Calculated properties

rock-salt LuBi (Fm-3m) by MACE-MPA-0 (machine-learned potential) (remark: without LO-TO splitting) => ω_max(Γ) 112 cm-1
In₂SnO₅ (Pnma, orthorhombic) by SevenNet-l3i5 (machine-learned potential) (remark: without LO-TO splitting) => ω_max(Γ) 820 cm-1
AuAlSe2 (P-3m1) by GGA-PBEsol (remark: without LO-TO splitting) => ω_max(Γ) 299 cm-1
ordered Sn₀.₇₅Si₀.₂₅O₂ (Immm, orthorhombic) by GGA-PBEsol (remark: without LO-TO splitting) => ω_max(Γ) 797 cm-1
rock-salt MgS (Fm-3m), +3% biaxial strain in the (001) plane by GGA-PBE (remark: without LO-TO splitting) => ω_max(Γ) 272 cm-1 [measured: unstrained MgS (Fm-3m): highest zone-centre phonon 240 cm⁻¹ (infrared spectroscopy)]
MnAlSn (P4/nmm, tetragonal) by SevenNet-l3i5 (machine-learned potential) (remark: without LO-TO splitting) => ω_max(Γ) 310 cm-1
B2 RuAl, +2% (111) biaxial strain by rev-vdW-DF2 (remark: without LO-TO splitting) => ω_max(Γ) 319 cm-1
B1 InN by AM05 (remark: without LO-TO splitting) => ω_max(Γ) 270 cm-1 [measured: InN (F-43m): highest zone-centre phonon 457 cm⁻¹ (film, Raman scattering)]
ZrPtS₄, 2D sheet, uniaxial strain εyy = +2%, y in-plane and ⊥ shortest lattice vector by GGA-PBEsol (remark: without LO-TO splitting) => ω_max(Γ) 327 cm-1
CsSnI2Br (P4/mmm), +0.8% biaxial strain in the (001) plane by MACE-MPA-0+D3(BJ) (machine-learned potential) (remark: without LO-TO splitting) => ω_max(Γ) 63 cm-1
HfSSe (P3m1), +1.5% biaxial strain in the (0001) plane by rev-vdW-DF2 (remark: without LO-TO splitting) => ω_max(Γ) 284 cm-1
Pb₂NbTiO₆ (P4/mmm, tetragonal) by SevenNet-l3i5 (machine-learned potential) (remark: without LO-TO splitting) => ω_max(Γ) 547 cm-1
Mg3ZnS4 (Pm-3m), -0.75% biaxial strain in the (001) plane by GGA-PBEsol (remark: without LO-TO splitting) => ω_max(Γ) 330 cm-1
SnZnO₂ (P4mm, tetragonal) by PBE+D3(BJ) (remark: without LO-TO splitting) => ω_max(Γ) 515 cm-1
In₂GaSe₃ (P3̄m1, trigonal) by PET-OMAD-S (machine-learned potential) (remark: without LO-TO splitting) => ω_max(Γ) 137 cm-1
ordered In₀.₅Ga₀.₅S (P3̄m1, trigonal), cell parameters taken from InGaSe₂ by PET-OMat-S+D3(BJ) (machine-learned potential) (remark: without LO-TO splitting) => ω_max(Γ) 288 cm-1
Ga3AlN4 (P-43m), +1.6% biaxial strain in the (001) plane, other dimensions held by GFN1-xTB (tight binding) (remark: without LO-TO splitting) => ω_max(Γ) 455 cm-1
CdF₂, 2D sheet by r²SCAN (remark: without LO-TO splitting) => ω_max(Γ) 324 cm-1
Mg₂SiCO₆ (R32, rhombohedral) by SevenNet-l3i5+D3(BJ) (machine-learned potential) (remark: without LO-TO splitting) => ω_max(Γ) 1311 cm-1
B2 PtAl, +1.5% (001) biaxial strain by MEAM (force field) (remark: without LO-TO splitting) => ω_max(Γ) 350 cm-1
SnAlAsSe (P4/mmm) by PET-OMat-S (machine-learned potential) (remark: without LO-TO splitting) => ω_max(Γ) 178 cm-1
orthorhombic GeS, +3.6% (100) biaxial strain, out-of-plane dimension fixed by rev-vdW-DF2 (remark: without LO-TO splitting) => ω_max(Γ) 320 cm-1
Li₂BiNbO₆ (R3, rhombohedral) by MACE-MPA-0 (machine-learned potential) (remark: without LO-TO splitting) => ω_max(Γ) 712 cm-1
AsPSe₃ (C2/m, monoclinic) by PET-OMAD-S+D3(BJ) (machine-learned potential) (remark: without LO-TO splitting) => ω_max(Γ) 345 cm-1
GeSn₂N₄ (P2₁/m, monoclinic) by PET-OMat-S (machine-learned potential) (remark: without LO-TO splitting) => ω_max(Γ) 807 cm-1
Sc₄GeO₈ (C2/m, monoclinic) by MACE-MPA-0 (machine-learned potential) (remark: without LO-TO splitting) => ω_max(Γ) 666 cm-1
Cu2HOI (Pnma) by GGA-PBEsol (remark: without LO-TO splitting) => ω_max(Γ) 3484 cm-1
HgPbTe₂ (P4̄m2, tetragonal) by PET-OMat-S+D3(BJ) (machine-learned potential) (remark: without LO-TO splitting) => ω_max(Γ) 121 cm-1
ordered PbS₀.₇₅Se₀.₂₅ (R3̄m, rhombohedral), ε_[0001] = -2.4%, uniaxial by GGA-PBE (remark: without LO-TO splitting) => ω_max(Γ) 222 cm-1
K₂NiO₂ (I4/mmm, tetragonal) by PBE+U (remark: without LO-TO splitting) => ω_max(Γ) 790 cm-1
MgRuO₃ (R3̄, rhombohedral) by MACE-MPA-0 (machine-learned potential) (remark: doubtful: it relaxed to a cell whose proportions differ from the given one's by over 8%; without LO-TO splitting) => ω_max(Γ) 543 cm-1
ordered W₁.₅Mo₀.₅IrCu (Pm, monoclinic) by SevenNet-l3i5 (machine-learned potential) (remark: without LO-TO splitting) => ω_max(Γ) 211 cm-1